With HSE06, we obtain for Zn<sub>2</sub>Cd<sub>4</sub>S<sub>3</sub>Te<sub>3</sub> (Cm, no. 8) (ε<sub>biax</sub> = -1% in the (001) plane) a calculated smallest direct gap of 0.994 eV, an energy relative to the unstrained cell of 1.977 meV/atom and a mean in-plane stress, positive in tension of -0.986 GPa.

With optB88-vdW, we obtain for HfSSe (P63mc) (remark: doubtful: the gap is so narrow that the bands may be crossed or inverted) a calculated smallest direct gap of 0.906 eV.

With r2SCAN0, we obtain for RbAlS2 (P42/m) a calculated smallest direct gap of 5.298 eV and a median energy of the optical transitions of 9.378 eV.

Calculations on C<sub>10</sub>H<sub>2</sub>F<sub>4</sub>O<sub>2</sub>S (P-1, no. 2) with GW (G0W0@r2SCAN) yield a calculated smallest direct gap of 5.649 eV.

Calculations on Ge<sub>3</sub>ZrO<sub>8</sub> (P-42m, no. 111) (with the lattice vectors of Hf<sub>3</sub>ZrO<sub>8</sub>) with M06-SX yield a calculated smallest direct gap of 1.835 eV.

Calculations on HgCa<sub>2</sub>O<sub>3</sub> (Immm, no. 71) with M08-SO yield a calculated smallest direct gap of 5.094 eV.

With GLLB-SC, we obtain for Y2ZnSnO6 (C2/m) a calculated smallest direct gap of 4.772 eV.

With TASK, we obtain for Zn<sub>2</sub>HgCd<sub>2</sub>Te<sub>5</sub> (I-4m2, no. 119) (with the lattice vectors of Mg<sub>2</sub>HgZn<sub>2</sub>Te<sub>5</sub>) a calculated smallest direct gap of 1.622 eV.

With PBEsol, we obtain for LuScCu2O2Se2 (P4mm) (-3% uniaxial strain along [110]) a calculated smallest direct gap of 1.276 eV.

Calculations on TlKO (C2/m, no. 12) (-3.6% strain applied along the [010] axis) with HSE06 yield a calculated smallest direct gap of 2.659 eV and a hole mass (harmonic mean over directions) of 1.212 m_e.

Calculations on CaBi2O6 (P-31m) with WC yield a calculated smallest direct gap of 1.352 eV.

With HSE06, we obtain for MgCd2ZnTe4 (P-42m) a calculated smallest direct gap of 1.999 eV and a hole mass (harmonic mean over directions) of 0.280 m_e.

Calculations on AlKTe<sub>2</sub> (P4<sub>2</sub>/m, no. 84) with PBEsol yield a calculated smallest direct gap of 2.224 eV.

Calculations on Mg<sub>4</sub>CdS<sub>2</sub>Se<sub>3</sub> (I-4m2, no. 119) with HSE06 yield a calculated smallest direct gap of 3.049 eV.

Calculations on As<sub>2</sub>S<sub>2</sub>Se (R-3m, no. 166) ((0001) biaxial strain, ε<sub>∥</sub> = +1.5%, ε<sub>⊥</sub> = 0) with r2SCAN yield a calculated smallest direct gap of 1.042 eV.

With HSE06, we obtain for InB<sub>4</sub>N<sub>5</sub> (I-4, no. 82) a calculated smallest direct gap of 6.153 eV and a hole mass (harmonic mean over directions) of 0.867 m_e.

Calculations on InAuGeSe<sub>2</sub>S<sub>2</sub> (C2, no. 5) (-0.8% strain applied along the [100] axis) with HSE06 yield a calculated smallest direct gap of 1.764 eV, an energy relative to the unstrained cell of 0.419 meV/atom and a uniaxial stress, positive in tension of -0.609 GPa.

With LDA, we obtain for GaIn<sub>4</sub>N<sub>5</sub> (I4/m, no. 87) (-0.8% strain applied along the [100] axis) a calculated smallest direct gap of 0.802 eV. Measurements on Ga0.2In0.8N (alloy, P63mc) find a band gap of 0.98 eV (film, 10 K, photoluminescence).

Calculations on Ag<sub>3</sub>LaSb<sub>2</sub> (P-3m1, no. 164) with SCAN0 yield a calculated smallest direct gap of 1.697 eV.

With vdW-DF3-opt2, we obtain for K3SbO4 (P-43n) a calculated smallest direct gap of 2.720 eV.

With SCAN+rVV10, we obtain for PbCs<sub>2</sub>Te<sub>2</sub> (Ibam, no. 72) (ε<sub>biax</sub> = +2.4% in the (001) plane) a calculated smallest direct gap of 1.771 eV.

With HSE06+D3(BJ), we obtain for C<sub>10</sub>H<sub>18</sub>Br<sub>2</sub>Sb<sub>4</sub>Te<sub>2</sub>Sn (P-1, no. 2) a calculated smallest direct gap of 1.670 eV.

With HSE06, we obtain for CsRbK2Ca4Sb4 (I4mm) a calculated smallest direct gap of 2.232 eV.

With HSE06, we obtain for ZnPb<sub>3</sub>STe<sub>3</sub> (R3m, no. 160) a calculated smallest direct gap of 1.659 eV, a hole mass (harmonic mean over directions) of 0.444 m_e, a shear modulus (Hill average) of 3.81 GPa, a Young's modulus (Hill average) of 10.92 GPa, an elastic constant C11 of 36.42 GPa and an elastic constant C12 of 17.97 GPa.

Calculations on anticotunnite lithium oxide with r2SCAN0 yield a calculated smallest direct gap of 8.920 eV.

With revPBE0, we obtain for wurtzite-kesterite copper zinc silicon sulfide (-1% strain applied along the [100] axis) a calculated smallest direct gap of 3.908 eV. When unstrained Cu2ZnSiS4 (wurtz-stannite, Pmn21) is measured, the smallest direct gap is 3.32 eV (300 K).

With HSE06, we obtain for CaCr2O5 (P21/m) (on the lattice of SrCr2O5) (remark: doubtful) a calculated smallest direct gap of 2.299 eV.

Calculations on Tl5Br4I (C2/m) (+3% biaxial strain in the (001) plane, other dimensions held) with PBEsol yield a calculated smallest direct gap of 2.025 eV.

Calculations on Lu<sub>4</sub>SrBa<sub>2</sub>O<sub>9</sub> (R32, no. 155) (at p = 5 GPa) with HSE06 yield a calculated smallest direct gap of 4.761 eV.

Calculations on Al<sub>5</sub>B<sub>2</sub>P<sub>2</sub>As<sub>5</sub> (R3m, no. 160) with vdW-DF-C09 yield a calculated smallest direct gap of 0.467 eV.

Calculations on In2AlGaSe4 (P1) (-0.8% biaxial strain in the (010) plane) with HSE06 yield a calculated smallest direct gap of 1.292 eV.

Calculations on CsKTeSe (P3m1) (on the lattice of CsRbTeSe) with PBEsol+D3(BJ) yield a calculated smallest direct gap of 0.992 eV.